First-principles data

According to DD-r2SCANH with spin-orbit coupling, CaMg2MoO6 [R3] has a calculated electronic band gap of 4.67 eV. According to r2SCAN meta-GGA, Hf2Pb2B [R-3m, no. 166] has a calculated electronic band gap of 0.00 eV. At the HSE06 hybrid DFT level, Nb9O21(AsO4) [I-4, no. 82] shows a calculated electronic band gap of 3.72 eV. According to HSE06 hybrid DFT, Ba2ZnTeO6 [Fm-3m, no. 225] has a calculated electronic band gap of 2.71 eV. In the lab, Ba2ZnTeO6 (12-layer polytype, R-3m) shows a band gap of 3.52 eV (powder, UV-visible absorption). According to HSE06 hybrid DFT, V13S25 [P-3] has a calculated electronic band gap of 0.86 eV. At the HSE06 hybrid DFT level, Al3BC [R3m] shows a calculated electronic band gap of 0.12 eV. According to r2SCAN+rVV10, KBa2Ge3SbSe [C2/m] has a calculated electronic band gap of 0.92 eV. According to DD-r2SCANH, orthorhombic perovskite scandium aluminate has a calculated electronic band gap of 7.71 eV.